Simulation summary

1. AcN in P63mc, +1.5% biaxial strain in the (0001) plane: GGA-PBEsol (remark: without LO-TO splitting) highest-frequency Γ mode without LO–TO splitting 358 cm^-1
2. rhombohedral ordered AlP0.25As0.5Sb0.25 in R3m, uniaxial strain ε = -0.5% along [0001]: GFN1-xTB (tight binding) (remark: without LO-TO splitting) highest-frequency Γ mode without LO–TO splitting 417 cm^-1
3. CdS, 2D sheet: GGA-PBEsol (remark: without LO-TO splitting) highest-frequency Γ mode without LO–TO splitting 221 cm^-1
4. Mg4SnGe in P4/mmm: r²SCAN (remark: without LO-TO splitting) highest-frequency Γ mode without LO–TO splitting 319 cm^-1
5. PbZnSe2, 2D sheet, ε_biax = +3% in plane: DFT-LDA (remark: without LO-TO splitting) highest-frequency Γ mode without LO–TO splitting 239 cm^-1
6. In2AlP2Sb in I-4m2, +0.75% biaxial strain in the (001) plane: r²SCAN (remark: without LO-TO splitting) highest-frequency Γ mode without LO–TO splitting 373 cm^-1
7. Th2N2Se in I4/mmm: SevenNet-0+D3(BJ) (machine-learned potential) (remark: without LO-TO splitting) highest-frequency Γ mode without LO–TO splitting 559 cm^-1
8. SnO, 2D sheet: PET-OMat-S (machine-learned potential) (remark: without LO-TO splitting) highest-frequency Γ mode without LO–TO splitting 468 cm^-1
9. γ-CuBr in F-43m, +1% biaxial strain in the (111) plane: PET-MAD-S 1.6 (machine-learned potential) (remark: without LO-TO splitting) highest-frequency Γ mode without LO–TO splitting 134 cm^-1; vs lab value: unstrained CuBr (F-43m): highest zone-centre phonon 135 cm⁻¹ (77 K, inelastic neutron scattering)
10. trigonal ordered In0.5Ga0.5N in P3m1: GGA-PBE (remark: without LO-TO splitting) highest-frequency Γ mode without LO–TO splitting 619 cm^-1
11. 2H-GaP, uniaxial strain ε = +0.8% along [11-20]: GGA-PBEsol (remark: without LO-TO splitting) highest-frequency Γ mode without LO–TO splitting 365 cm^-1; vs lab value: unstrained GaP (zinc blende, F-43m): highest zone-centre phonon 367 cm⁻¹ (Raman spectroscopy)
12. TiSe2O6 in P21/c, -3% biaxial strain in the (100) plane: GGA-PBE (remark: without LO-TO splitting) highest-frequency Γ mode without LO–TO splitting 874 cm^-1
13. zinc-blende GaBi in F-43m, -2% (110) biaxial strain: RPBE (remark: without LO-TO splitting) highest-frequency Γ mode without LO–TO splitting 179 cm^-1
14. trigonal CaMg2Bi2 in P-3m1, uniaxial strain ε = +1.5% along [0001]: GGA-PBEsol (remark: without LO-TO splitting) highest-frequency Γ mode without LO–TO splitting 231 cm^-1
15. hexagonal ordered CuS0.5Se0.5 in P-6m2: GGA-PBEsol (remark: without LO-TO splitting) highest-frequency Γ mode without LO–TO splitting 222 cm^-1
16. HfTi5N6 in P-6m2: PET-MAD-S 1.6 (machine-learned potential) (remark: without LO-TO splitting) highest-frequency Γ mode without LO–TO splitting 710 cm^-1
17. Hf3Sn3N8 in R3: PET-OMat-S (machine-learned potential) (remark: without LO-TO splitting) highest-frequency Γ mode without LO–TO splitting 765 cm^-1
18. monoclinic Fe4CoNi in Pm: PET-OMat-S (machine-learned potential) (remark: without LO-TO splitting) highest-frequency Γ mode without LO–TO splitting 298 cm^-1
19. BaHg2PAs in P4mm: PET-OMAD-S (machine-learned potential) (remark: without LO-TO splitting) highest-frequency Γ mode without LO–TO splitting 245 cm^-1
20. rhombohedral ordered Cd0.25Zn0.75S0.5Se0.5 in R3m, +1.2% (11-20) biaxial strain: GGA-PBEsol (remark: without LO-TO splitting) highest-frequency Γ mode without LO–TO splitting 323 cm^-1
21. B2 RuAl, -1.2% (001) biaxial strain: GGA-PBE (remark: without LO-TO splitting) highest-frequency Γ mode without LO–TO splitting 322 cm^-1
22. tetragonal SiSeH2 in P4/mmm: GGA-PBEsol (remark: without LO-TO splitting) highest-frequency Γ mode without LO–TO splitting 1488 cm^-1
23. rhombohedral YAlN2 in R-3m: PET-MAD-S 1.6 (machine-learned potential) (remark: without LO-TO splitting) highest-frequency Γ mode without LO–TO splitting 672 cm^-1
24. Sb2S2Te in I4/mmm, at 4 GPa: PET-OMat-S (machine-learned potential) (remark: without LO-TO splitting) highest-frequency Γ mode without LO–TO splitting 290 cm^-1
25. TiSnS2Se2, 2D sheet: GGA-PBE (remark: without LO-TO splitting) highest-frequency Γ mode without LO–TO splitting 330 cm^-1
26. GeSb2Se4 in I-4m2: MACE-MPA-0 (machine-learned potential) (remark: without LO-TO splitting) highest-frequency Γ mode without LO–TO splitting 142 cm^-1
27. tetragonal GeSb2S4 in I-4m2: PW91 (remark: without LO-TO splitting) highest-frequency Γ mode without LO–TO splitting 216 cm^-1
28. Ca2BiTaO6 in I4/m: MACE-MPA-0 (machine-learned potential) (remark: without LO-TO splitting) highest-frequency Γ mode without LO–TO splitting 778 cm^-1
29. La2CrFeO6 in Fm-3m: PET-OMat-S (machine-learned potential) (remark: not the ground state; without LO-TO splitting) highest-frequency Γ mode without LO–TO splitting 634 cm^-1
30. tetragonal FeIr6Pt in P4/mmm: MACE-MPA-0 (machine-learned potential) (remark: without LO-TO splitting) highest-frequency Γ mode without LO–TO splitting 196 cm^-1
31. hexagonal Zn2SbI in P-6m2, 0.5 GPa: PET-OMat-S (machine-learned potential) (remark: without LO-TO splitting) highest-frequency Γ mode without LO–TO splitting 139 cm^-1
32. cubic GaN in Fm-3m, lattice fixed to that of AlN: r²SCAN (remark: without LO-TO splitting) highest-frequency Γ mode without LO–TO splitting 444 cm^-1; vs lab value: unstrained GaN (F-43m): highest zone-centre phonon 552 cm⁻¹